Computed values

Within r²SCAN, orthorhombic Ba3SiO in #62 is found to have a volume of 30.9 Å³/atom.
Within r²SCAN, the (11-22) surface of Mn4FeGe3 in P-31m is found to have a surface energy of 1.31 J/m2.
a tetragonal Hf4ScN4(310) slab in #87 was studied in r²SCAN, where its surface energy equals 1.67 J/m2.
orthorhombic Ga2Sr3O6 in #36 was studied in TASK, where its calculated excess of the least direct gap over the band gap in TASK equals 0.01 eV.
tetragonal CdAg2SiTe4 in #82 was studied in r2SCAN+rVV10 (remark: without LO-TO splitting), where its top optical phonon equals 334 cm-1.
orthorhombic Al3Mo in #71 was studied in r²SCAN, where its energy of formation equals -0.31 eV/atom.
rhombohedral GaSc3O6 in #148 was studied in Boltzmann equation in r2SCAN, where its share of the lattice thermal conductivity that is tunnelling between modes at 300 K by the Boltzmann equation in r2SCAN equals 6.36 %, its ratio of the best direction's lattice thermal conductivity to the worst's at 300 K by the Boltzmann equation in r2SCAN equals 1.09, its lattice thermal conductivity in r2SCAN at 300 K in the worst direction equals 12.0 W/(m K), its mean width of the phonons, as a share of their frequency, at 300 K by the Boltzmann equation in r2SCAN equals 1.53 % and its mean lattice thermal conductivity at 300 K by the Boltzmann equation in r2SCAN equals 12.73 W/(m K).
In the lab, K2MoO4 (C2/m) shows a density of 3.105 g/cm³ (monoclinic, X-ray powder diffraction). Within HSE, K2MoO4 in C2/m is found to have a calculated least direct gap of 6.18 eV, a calculated band gap with spin-orbit coupling of 6.02 eV, a density of 3.03 g/cm³ and an energy above competing phases of -153 meV/atom.
Within r²SCAN, monoclinic Cu2GeSe3 in #9 is found to have a bulk modulus of 68 GPa.
Within r²SCAN, orthorhombic Tl2Pr in #65 (remark: 4f moments left out) is found to have a net moment of 0.00 μB/atom.
Within r²SCAN, orthorhombic AlSmO3 in #62 is found to have a mean linear thermal expansion at 300 K in the full quasi-harmonic approximation by r2SCAN of 6.9 10⁻⁶/K and a share of the positive part of the expansion at 300 K that modes with a negative Grüneisen parameter cancel, by r2SCAN of 0.00 %.
Within r²SCAN, orthorhombic Zr4SiN2 in #63 is found to have a resistivity at 300 K of a square wire 8 nm wide in r2SCAN, with any correction for spin-orbit coupling of 56.5 μΩ cm, a Drude lifetime of the electrons at 300 K in r2SCAN, with any correction for spin-orbit coupling of 8.7 fs, a phonon-limited resistivity at 77 K by Ziman's formula in r2SCAN, with any correction for spin-orbit coupling of 7.38 μΩ cm, a plasma energy in r2SCAN, with any correction for spin-orbit coupling of 2.88 eV, a rise of the phonon-limited resistivity with temperature at 300 K of 0.407 % per K and a ratio of the highest to the lowest resistivity by direction in r2SCAN, with any correction for spin-orbit coupling of 2.80.
Within the Boltzmann equation for a metal (r2SCAN, scaled by Ziman's formula, with PBEsol's spin-orbit correction), rock salt GaTe is found to have a phonon-limited resistivity at 77 K by Ziman's formula in r2SCAN, with any correction for spin-orbit coupling of 3.74 μΩ cm.
In experiments on Ba2OTe (P4/nmm), the volume is 31.49 Å³/atom (200 K, diffraction). tetragonal Ba2OTe in #129 was studied in HSEsol, where its volume equals 31.0 Å³/atom.
an orthorhombic Al4Au3Th2Si2(021) slab in #65 was studied in r²SCAN, where its surface energy equals 1.59 J/m2.
Within r2SCAN0, LaYO2(O2) in Cm is found to have a calculated least direct gap of 6.62 eV, a density of 5.78 g/cm³ and an energy above competing phases of 37 meV/atom.